Simulation summary

When Ta$_{4}$B$_{3}$ (No. 160) is calculated with PET-OMAD-S (machine-learned potential), the polycrystalline shear modulus in the Voigt-Reuss-Hill approximation is 72.13 GPa, the E$_{Hill}$ is 195.1 GPa, the elastic modulus C$_{11}$ is 369.9 GPa, the elastic modulus C$_{12}$ is 132.8 GPa, the elastic modulus C$_{13}$ is 155.3 GPa and the elastic modulus C$_{33}$ is 355.3 GPa.
When In3P2Sb (I-4m2) is calculated with GGA-PBEsol, the polycrystalline shear modulus in the Voigt-Reuss-Hill approximation is 26.17 GPa, the E$_{Hill}$ is 68.03 GPa, the elastic modulus C$_{11}$ is 96.85 GPa, the elastic modulus C$_{12}$ is 29.01 GPa, the elastic modulus C$_{13}$ is 44.55 GPa and the elastic modulus C$_{33}$ is 79.53 GPa.
We ran PET-OMat-S (machine-learned potential) on In4GaSb2As3 (R3m) and found that its polycrystalline shear modulus in the Voigt-Reuss-Hill approximation is 23.23 GPa, its E$_{Hill}$ is 59.24 GPa, its elastic modulus C$_{11}$ is 78.40 GPa, its elastic modulus C$_{12}$ is 29.24 GPa, its elastic modulus C$_{13}$ is 23.07 GPa and its elastic modulus C$_{33}$ is 87.34 GPa.
Experimentally, KI (Fm-3m) has a shear modulus of 5.96 GPa (NaCl structure, polycrystal, 298 K, Voigt-Reuss-Hill average of single-crystal constants, from single-crystal elastic constants), a Young's modulus of 14 GPa, a C11 of 27.55 GPa (single crystal, 298 K), a C12 of 4.3 GPa (adiabatic) and a C44 of 3.64 GPa (ultrasonic pulse technique). We ran TPSS on potassium iodide (KI) (No. 225) and found that its polycrystalline shear modulus in the Voigt-Reuss-Hill approximation is 5.28 GPa, its E$_{Hill}$ is 13.34 GPa, its elastic modulus C$_{11}$ is 21.33 GPa, its elastic modulus C$_{12}$ is 3.44 GPa and its elastic modulus C$_{44}$ is 3.65 GPa.
We ran PET-OMat-S (machine-learned potential) on Ru$_{4}$C$_{3}$Si (No. 146) and found that its polycrystalline shear modulus in the Voigt-Reuss-Hill approximation is 39.02 GPa, its E$_{Hill}$ is 107.1 GPa, its elastic modulus C$_{11}$ is 242.8 GPa, its elastic modulus C$_{12}$ is 112.9 GPa, its elastic modulus C$_{13}$ is 94.35 GPa and its elastic modulus C$_{33}$ is 184.9 GPa.
When K2Mg2SbBi (P4mm) is calculated with GGA-PBE, the polycrystalline shear modulus in the Voigt-Reuss-Hill approximation is 13.65 GPa, the E$_{Hill}$ is 33.70 GPa, the elastic modulus C$_{11}$ is 49.69 GPa, the elastic modulus C$_{12}$ is 6.84 GPa and the elastic modulus C$_{13}$ is 11.97 GPa.
We ran r²SCAN on ordered AlP$_{0.5}$As$_{0.5}$ (No. 115) and found that its polycrystalline shear modulus in the Voigt-Reuss-Hill approximation is 48.23 GPa, its E$_{Hill}$ is 121.2 GPa, its elastic modulus C$_{11}$ is 157.1 GPa, its elastic modulus C$_{12}$ is 31.55 GPa and its elastic modulus C$_{13}$ is 61.09 GPa.
We ran PET-OMat-S (machine-learned potential) on Al4Te3 (R-3m) and found that its polycrystalline shear modulus in the Voigt-Reuss-Hill approximation is 25.39 GPa, its E$_{Hill}$ is 63.97 GPa, its elastic modulus C$_{11}$ is 73.75 GPa, its elastic modulus C$_{12}$ is 21.92 GPa, its elastic modulus C$_{13}$ is 34.04 GPa and its elastic modulus C$_{33}$ is 73.41 GPa.
When InGa2AlSb4 (R3m) is calculated with PET-MAD-S 1.6 (machine-learned potential), the polycrystalline shear modulus in the Voigt-Reuss-Hill approximation is 25.21 GPa, the E$_{Hill}$ is 64.08 GPa, the elastic modulus C$_{11}$ is 84.32 GPa, the elastic modulus C$_{12}$ is 29.22 GPa, the elastic modulus C$_{13}$ is 24.55 GPa and the elastic modulus C$_{33}$ is 94.20 GPa.
We ran MACE-MPA-0 (machine-learned potential) on Pd$_{2}$Co$_{3}$ (No. 166) and found that its polycrystalline shear modulus in the Voigt-Reuss-Hill approximation is 87.99 GPa, its E$_{Hill}$ is 227.2 GPa, its elastic modulus C$_{11}$ is 310.1 GPa, its elastic modulus C$_{12}$ is 126.7 GPa, its elastic modulus C$_{13}$ is 98.04 GPa and its elastic modulus C$_{33}$ is 365.1 GPa.
When B$_{2}$NP (No. 115) is calculated with PET-OMAD-S (machine-learned potential), the polycrystalline shear modulus in the Voigt-Reuss-Hill approximation is 188.5 GPa, the E$_{Hill}$ is 441.8 GPa, the elastic modulus C$_{11}$ is 445.8 GPa, the elastic modulus C$_{12}$ is 58.30 GPa, the elastic modulus C$_{13}$ is 133.7 GPa and the elastic modulus C$_{33}$ is 491.8 GPa.
When BaTiO$_{2}$S (No. 123) is calculated with MACE-MPA-0+D3(BJ) (machine-learned potential), the polycrystalline shear modulus in the Voigt-Reuss-Hill approximation is 67.46 GPa, the E$_{Hill}$ is 170.8 GPa, the elastic modulus C$_{11}$ is 208.4 GPa, the elastic modulus C$_{12}$ is 138.7 GPa, the elastic modulus C$_{13}$ is 49.83 GPa and the elastic modulus C$_{33}$ is 212.8 GPa.
When SnSi2 (I-4m2) is calculated with GGA-PBEsol, the polycrystalline shear modulus in the Voigt-Reuss-Hill approximation is 43.21 GPa, the E$_{Hill}$ is 107.6 GPa, the elastic modulus C$_{11}$ is 134.3 GPa, the elastic modulus C$_{12}$ is 28.18 GPa and the elastic modulus C$_{13}$ is 49.06 GPa.
When BaSr$_{2}$Nb$_{3}$O$_{9}$ (No. 123) is calculated with MACE-MPA-0 (machine-learned potential), the polycrystalline shear modulus in the Voigt-Reuss-Hill approximation is 73.62 GPa, the E$_{Hill}$ is 192.4 GPa, the elastic modulus C$_{11}$ is 319.4 GPa, the elastic modulus C$_{12}$ is 90.33 GPa, the elastic modulus C$_{13}$ is 89.13 GPa and the elastic modulus C$_{33}$ is 317.3 GPa.
We ran PET-OMat-S (machine-learned potential) on Ca$_{3}$Ag$_{3}$P$_{2}$As (No. 174) and found that its polycrystalline shear modulus in the Voigt-Reuss-Hill approximation is 38.14 GPa, its E$_{Hill}$ is 95.37 GPa, its elastic modulus C$_{11}$ is 113.7 GPa, its elastic modulus C$_{12}$ is 39.59 GPa, its elastic modulus C$_{13}$ is 38.39 GPa and its elastic modulus C$_{33}$ is 112.6 GPa.
As measured, Al (Fm-3m) has a shear modulus of 26.5 GPa (isotropic-solid value) and a Young's modulus of 71 GPa (in tension). When hcp aluminum is calculated with PET-MAD-S 1.6 (machine-learned potential), the polycrystalline shear modulus in the Voigt-Reuss-Hill approximation is 30.14 GPa, the E$_{Hill}$ is 80.96 GPa, the elastic modulus C$_{11}$ is 148.2 GPa, the elastic modulus C$_{12}$ is 75.07 GPa, the elastic modulus C$_{13}$ is 43.35 GPa and the elastic modulus C$_{33}$ is 155.7 GPa.
We ran PET-MAD-S 1.6 (machine-learned potential) on WTi$_{2}$V$_{2}$C$_{5}$ (No. 160) and found that its polycrystalline shear modulus in the Voigt-Reuss-Hill approximation is 170.5 GPa, its E$_{Hill}$ is 418.0 GPa, its elastic modulus C$_{11}$ is 470.4 GPa, its elastic modulus C$_{12}$ is 127.2 GPa, its elastic modulus C$_{13}$ is 160.6 GPa and its elastic modulus C$_{33}$ is 449.3 GPa.
When elpasolite cesium sodium scandium chloride is calculated with GGA-PBEsol, the polycrystalline shear modulus in the Voigt-Reuss-Hill approximation is 12.92 GPa, the E$_{Hill}$ is 32.60 GPa, the elastic modulus C$_{11}$ is 45.14 GPa, the elastic modulus C$_{12}$ is 11.67 GPa and the elastic modulus C$_{44}$ is 10.85 GPa.
When Mn$_{2}$FeNi (No. 123) is calculated with MACE-MPA-0 (machine-learned potential), the polycrystalline shear modulus in the Voigt-Reuss-Hill approximation is 63.93 GPa, the E$_{Hill}$ is 164.9 GPa, the elastic modulus C$_{11}$ is 166.3 GPa, the elastic modulus C$_{12}$ is 98.70 GPa, the elastic modulus C$_{13}$ is 122.9 GPa and the elastic modulus C$_{33}$ is 156.5 GPa.
When YNiCu (No. 74) is calculated with MACE-MPA-0 (machine-learned potential), the polycrystalline shear modulus in the Voigt-Reuss-Hill approximation is 32.76 GPa, the E$_{Hill}$ is 88.14 GPa, the polycrystalline Poisson's ratio ν (Hill average) is 0.345, the polycrystalline longitudinal elastic wave velocity v$_{l}$ is 4.389 km/s, the polycrystalline shear wave velocity is 2.133 km/s and the Debye temperature from elastic wave velocities is 281.8 K.
When ScYN$_{2}$ (No. 123) is calculated with GGA-PBEsol, the polycrystalline shear modulus in the Voigt-Reuss-Hill approximation is 141.1 GPa, the E$_{Hill}$ is 338.0 GPa, the elastic modulus C$_{11}$ is 372.5 GPa, the elastic modulus C$_{12}$ is 93.69 GPa, the elastic modulus C$_{13}$ is 90.92 GPa and the elastic modulus C$_{33}$ is 380.7 GPa.
Experimentally, Na2S (Fm-3m) has a C11 of 81.4 GPa (antifluorite), a C12 of 33.4 GPa (antifluorite) and a C44 of 21.3 GPa (antifluorite). We ran GGA-PBE on antifluorite Na2S (Fm-3m) and found that its polycrystalline shear modulus in the Voigt-Reuss-Hill approximation is 18.05 GPa, its E$_{Hill}$ is 44.62 GPa, its elastic modulus C$_{11}$ is 53.71 GPa, its elastic modulus C$_{12}$ is 15.37 GPa and its elastic modulus C$_{44}$ is 17.34 GPa.
We ran PET-OMAD-S (machine-learned potential) on InGaAlAs$_{3}$ (No. 1) and found that its polycrystalline shear modulus in the Voigt-Reuss-Hill approximation is 30.95 GPa, its E$_{Hill}$ is 79.33 GPa, its maximum phonon frequency at Γ (simulation cell) is 346.1 cm^-1 and its E − E(Cm ordering) is 1.965 meV per atom.
We ran PET-OMat-S (machine-learned potential) on Sr2AgAuAs2 (P-6m2) and found that its polycrystalline shear modulus in the Voigt-Reuss-Hill approximation is 29.10 GPa, its E$_{Hill}$ is 73.64 GPa, its elastic modulus C$_{11}$ is 119.1 GPa, its elastic modulus C$_{12}$ is 47.88 GPa, its elastic modulus C$_{13}$ is 26.81 GPa and its elastic modulus C$_{33}$ is 62.30 GPa.